Within DFT (PBE), PtPdF8 [C2] (remark: doubtful: the k-points may have missed a band edge, or a crossing of bands) is found to have a conduction-band effective mass of 3.67 m0.
IrCo₂Ni [No. 123] was studied in PET-OMat-S (machine-learned potential) (remark: not the ground state; without LO-TO splitting), where its highest Γ-point phonon frequency equals 236 cm-1.
indium monotelluride [No. 194] (-3.6% (0001) biaxial strain) was studied in PBE+D3(BJ), where its E_strain equals 19.19 meV/atom and its direction-averaged in-plane stress σip (positive for tension) equals -2.514 GPa.
YSc₄GaN₆ [No. 65] (+1.6% (010) biaxial strain, out-of-plane dimension fixed) was studied in DFT (PBEsol), where its E_strain equals 8.295 meV/atom and its direction-averaged in-plane stress σip (positive for tension) equals 6.885 GPa.
Within DFT (PBEsol), SiGe2Sb4 [P21/m] is found to have an E_f of 0.3 eV atom⁻¹.
Within DFT (PBE), LT-TiPtGe (+0.8% axial strain in the [001] direction) is found to have a softest optical mode frequency at q = 0 (negative if unstable) of 187.3 cm-1, an average high-frequency dielectric constant of 19.89 and a static refractive index n(0) averaged over directions of 4.460.
zinc-blende boron phosphide (+1.6% (001) biaxial strain) was studied in PET-MAD-S 1.6 (machine-learned potential), where its V/N equals 12 Å3/atom. Experiment gives unstrained BP (F-43m) a volume of 11.77 Å³/atom (diffraction).
TiHf₃C₃N [No. 160] (-1% (0001) biaxial strain) was studied in SevenNet-0 (machine-learned potential), where its E_strain equals 3.324 meV/atom and its direction-averaged in-plane stress σip (positive for tension) equals -4.554 GPa.
zirconium silicate [No. 113] (2.5 GPa) was studied in DFT (PBE), where its hole conductivity effective mass (directional harmonic mean) equals 2.224 m0.
Within r2SCAN meta-GGA, FeMn₂CSn [No. 123] (remark: doubtful) is found to have a V/N of 13 Å3/atom.
Within PET-OMat-S (machine-learned potential), a two-dimensional (2D) nanosheet of Hf₃ZrSe₄Te₄ (+3% in-plane biaxial strain) is found to have an E_strain of 15.45 meV/atom and an average in-plane stress (tensile positive) of 1.844 N/m.
Within DFT (PBEsol), SmCo₂Al₃ [No. 191] (+1.5% (0001) biaxial strain) is found to have a V/N of 16 Å3/atom.
Within GFN1-xTB (tight binding), zinc-blende SiGe (-0.75% (001) biaxial strain) (remark: doubtful: the gap is so narrow that the bands may be inverted) is found to have a hole conductivity effective mass (directional harmonic mean) of 0.211 m0.
Al₆P₅As [No. 21] was studied in PET-OMAD-S (machine-learned potential) (remark: without LO-TO splitting), where its highest Γ-point phonon frequency equals 438 cm-1.
TiNbN₂ [No. 123] (+0.8% axial strain in the [001] direction) was studied in DFT (PBEsol), where its a-axis length equals 3.041 Å, its unit-cell edge length c equals 4.325 Å, its density equals 7.009 g/cm3, its mean NN distance equals 2.150 Å, its shortest Ti–neighbor distance in the first coordination shell equals 2.150 Å and its longest Ti bond length in the first coordination shell equals 2.162 Å.
Within DFT (PBE), K₂MgHfO₄ [No. 12] (-1% axial strain in the [001] direction) is found to have a conduction-band effective mass of 0.79 m0.
Sn3PO4F3 [R3] (+1.6% uniaxial strain along [1-100]) was studied in DFT (PBE) (remark: doubtful), where its hole conductivity effective mass (directional harmonic mean) equals 4.021 m0.
Within DFT-LDA, CoVS₄ [No. 65] is found to have an E_f of -0.7 eV atom⁻¹.
Within AM05, tetragonal SRO [No. 140] is found to have a density of states within about 0.2 eV of the Fermi energy of 0.675 states/eV per atom, a near-EF spin polarization of -13.84 % and a max. atomic spin moment ms of 0.866 Bohr magnetons. As measured, SrRuO3 (Pnma) has an ordered moment of 1.4 μB (for Ru, neutron powder diffraction).
Cd2PF [R-3m] (at 10 GPa) was studied in DFT-LDA, where its V/N equals 14 Å3/atom.
Within DFT-LDA, SnSb2O6 [R3] (R3 order with 45% unlike pairs) (remark: doubtful: it includes the strain energy of another functional's geometry) is found to have a total energy minus that of the R3 configuration in which 50% of pairs are unlike of -4.540 meV/atom.
SnSSe [No. 156] (+2.4% (0001) biaxial strain) was studied in rev-vdW-DF2, where its E_strain equals 9.842 meV/atom and its direction-averaged in-plane stress σip (positive for tension) equals 2.592 GPa.
PbCdH₄ [No. 123] (6 GPa) was studied in DFT-LDA, where its density of states within about 0.2 eV of the Fermi energy equals 0.152 states/eV per atom.
Within DFT (PBE), K₃AgCr₂O₈ [No. 164] is found to have a calculated bandgap of 2.3 eV.